Simulation summary

1. SrCuInS$_3$(010) (space group P2$_1$/m), 7.8 Å film: SevenNet-0 (machine-learned potential) γ$_{surf}$ 0.33 J m-2
2. ordered In$_{0.25}$Ga$_{0.75}$N (space group Pmm2), neutral nitrogen vacancy (next to 2 Ga and 2 In), 32-atom cell: v2-sregTM (remark: doubtful) calculated maximum bandgap in the neighbourhood of the Fermi energy 1.979 eV [expt.: In0.25Ga0.75N (alloy, P63mc): band gap = 2.55 eV (film, 105 nm, 295 K, optical transmission)]
3. TiNb$_2$Mo(110) (space group Fm-3m), 6.8 Å film: HISS workfunction 4.71 eV
4. Ca2ZnO3 (space group Immm): LDA+U elastic Debye temperature θ$_D$ 555.2 K
5. Ti4InGeC2 (space group P-6m2), (11-20) surface, 6.2 Å film: r2SCAN N(E) within ~0.2 eV of E$_F$ 0.645 states/eV per atom
6. ordered K$_3$Zn$_{0.5}$Cd$_{0.5}$H$_5$ (space group I-42m): PBEsol longitudinal sound velocity v$_l$ (polycrystalline) 3.902 km/s, S-wave velocity of the polycrystalline material 2.343 km/s, elastic Debye temperature θ$_D$ 297.1 K
7. SrZnSn2 (space group P21/m), (010) surface, 9.0 Å film: r2SCAN+SOC (remark: doubtful: it includes the strain energy of another functional's geometry) γ$_{surf}$ 0.59 J m-2
8. MgHf$_2$Ni$_2$(100) (space group P4/mbm), 10.8 Å film: rMS-RPBEl (remark: doubtful: it includes the strain energy of another functional's geometry) γ$_{surf}$ 1.96 J m-2
9. PtNi6Ge (space group P-6m2), neutral Ni vacancy (site 2 of 2), 24-atom cell, from the pure elements: PBEsol E$_{form}$ 1.15 eV
10. MgHfCuZn (space group F-43m), neutral Mg vacancy, 32-atom cell, from the pure elements: mBEEF (remark: doubtful: it includes the strain energy of another functional's geometry) E$_{form}$ 2.40 eV
11. MnIr$_2$Al$_3$ (space group P4/mmm), lead replacing aluminum (8-fold site), 1 in 12: r2SCAN N(E) within ~0.4 eV of E$_F$ 0.298 states/eV per atom, spin polarization near the Fermi level -26.88 %, total spin moment per cell 11.26 μB, largest single-site spin moment (m$_{max}$) 3.089 μB
12. Pd4Ni, (001) film, about 9 Å thick ({100} on the underlying cubic axes), with Li for the outermost Pd: r2SCAN N(E) within ~0.2 eV of E$_F$ 0.631 states/eV per atom, spin polarization near the Fermi level -46.16 %, largest single-site spin moment (m$_{max}$) 0.884 μB
13. Zr$_4$SnPN$_2$(11-20) (space group P-6m2), 8.3 Å film: r2SCAN workfunction 3.31 eV
14. Sc$_2$Au$_2$Zn$_3$ (space group C2/m): PBEsol elastic Debye temperature θ$_D$ 279.3 K
15. WIr2Co (space group Amm2), In substituting for Ir (site 3 of 3), 1 in 16: BEEF-vdW N(E) within ~0.4 eV of E$_F$ 0.665 states/eV per atom, spin polarization near the Fermi level 2.52 %, largest single-site spin moment (m$_{max}$) 1.009 μB
16. Ti$_3$Ru (space group Immm): r2SCAN cell parameter a 3.099 Å, unit cell dimension b 4.483 Å, c 9.024 Å, ρ 6.480 g/cm³, average nearest-neighbor distance ⟨d$_{NN}$⟩ 2.613 Å, smallest interatomic separation 2.575 Å
17. CrNi$_5$Zn$_4$ (space group P4/mmm): MACE-MPA-0 (machine-learned potential) incompressibility 153 GPa
18. CuAu-type NbIr, rhodium replacing niobium, 25% Rh: r2SCAN N(E) within ~0.4 eV of E$_F$ 0.538 states/eV per atom
19. Zn$_3$Al$_2$Te$_6$ (space group R3): PET-OMat-S (machine-learned potential) volume 31.2 Å³/atom
20. RhNi(100) (space group I4$_1$/amd), 7.2 Å film: HSE06 (remark: doubtful: the cells may be in different spin or electronic states, so their differences needn't come from the stated change) workfunction 5.12 eV
21. YB (space group Cmcm): LDA N(E) within ~0.2 eV of E$_F$ 0.691 states/eV per atom, avg. Fermi velocity v$_F$ 4.116 10⁵ m/s
22. YZr$_2$Ga (space group Cmcm): PBEsol lowest q = 0 optical phonon frequency ν$_{opt}$ (minus sign if imaginary) 66.58 cm⁻¹
23. DyCuSb$_2$ (space group P4/nmm): SevenNet-l3i5 (machine-learned potential) formation energy -0.62 eV/atom
24. PdZrSb$_2$(100) (space group P4/nmm), 8.5 Å film: HSE12s+SOC calculated band gap 0.00 eV
25. NbWSSe$_3$ (space group Pmn2$_1$), atomically thin sheet, 4 layers: LDA (remark: doubtful) workfunction 5.80 eV
26. ordered Cd$_{0.25}$Hg$_{0.75}$Se$_{0.25}$Te$_{0.75}$ (space group R3m): r2SCAN cell parameter a 9.143 Å, c 11.23 Å
27. KMgSbCl$_6$ (space group P312), germanium replacing antimony, 25% Ge: r2SCAN total spin moment per cell 1 μB, largest single-site spin moment (m$_{max}$) 0.291 μB
28. La$_3$Ni$_3$Ge$_2$(010) (space group Cmcm), 10.3 Å film: BEEF-vdW N(E) within ~0.2 eV of E$_F$ 0.770 states/eV per atom
29. ordered Cs$_{0.5}$K$_{0.5}$InPb (space group P4mm), strontium replacing potassium, 1 in 4: PBEsol (remark: doubtful) substitutional energy -0.56 eV
30. Mn$_2$Pd$_6$Ag(100) (space group C2/m), 8.2 Å film: HSE06 (remark: not the ground state) N(E) within ~0.2 eV of E$_F$ 0.343 states/eV per atom, spin polarization near the Fermi level -26.55 %, largest single-site spin moment (m$_{max}$) 4.538 μB
31. AcZnAsO(100) (space group P4/nmm), 8.3 Å film: PBEsol γ$_{surf}$ 0.87 J m-2
32. Y$_2$FeC$_2$ (space group C2/m): v2-sregTM magnetic moment per atom 0.18 μB per atom